Computed values

Formula	Space group	Case	Functional	Remark	Theoretical Eg [eV]	experiment
ζ-Fe2N-type W2C	-	uniaxial strain ∥ [001]: +1.6%	PBEsol	-	0.00	unstrained W2C (orthorhombic, Pbcn): band gap = 0 eV (metallic, no gap)
CsRbBa2Cl6	P4/mmm	-	r²SCAN	-	5.27	-
cubic SrTiO3	Pm-3m	-	GW (G₀W₀@PBE)	-	3.19	band gap = 3.2 eV (powder, photoelectrochemical photocurrent spectrum)
MoPtS3Se	Pm	-	rVV10	-	0.00	-
Si2GeO6	C222	+2% biaxial strain in the (100) plane, other dimensions held	HSE06@PBE	-	6.24	-
Fe2CO	R-3m	non-spin-polarized	PBEsol	-	0.00	-
SiGe	R-3m	(0001) plane strained biaxially by +1%	GLLB-SC	-	0.78	Si0.5Ge0.5 (alloy, amorphous): optical gap = 1.43 eV (film, hydrogenated a-Si,Ge:H, about 50 at.% Ge, magnetron sputtered, Tauc plot)
GaI3O9	P6_3	-	PW91	-	3.24	band gap = 3.94 eV (powder, optical measurement)
In3GaTe2S2	P3m1	(0001) plane strained biaxially by +1.5%	PBE+D3	-	0.39	-
In2AlBN4	Cm	-	rev-vdW-DF2	-	0.57	-
InScO3	R3m	-	PBE	-	2.08	-
w-AlN	-	(0001) plane strained biaxially by +0.5%	HSE06@PBE	-	5.43	unstrained AlN (2H, P63mc): band gap = 6.2 eV (300 K)
2H-MoTe2	-	-	LDA	-	0.55	band gap = 1.0 eV (2H, indirect, bulk)
Sn4N4Cl3Br	-	2D slab, at the lattice parameters of Ti4N4Cl3Br	HSE06	-	2.64	-
Fe3GaC	Pm-3m	spins antiparallel between neighbouring (111) planes	PBE	-	0.00	-
Ga3Al5N3As5	Cm	+1.5% biaxial strain in the (100) plane	PBEsol	-	0.00	-
CrBiMoSb3	Pm	uniaxial strain ∥ [100]: -1.2%	PW91	-	0.00	-
Cd2TiSiO6	Fm-3m	-	PBE	-	0.57	-
HfZr3S8	Pmmm	-	PBE	-	0.00	-
α-quartz SiO2	P3121	-	PBE	-	5.68	band gap = 9.0 eV (quartz, approximate)
ZnPt3	P4/mmm	at the lattice parameters of FePt3	AM05	-	0.00	-
CSi7	R3m	-	GFN1-xTB (tight binding)	doubtful: so small a gap may close between the k-points	0.10	-
Si3C	P-4m2	-	PBEsol	-	0.00	-
In3PBi2	P3m1	-	r2SCAN+SOC	-	0.00	-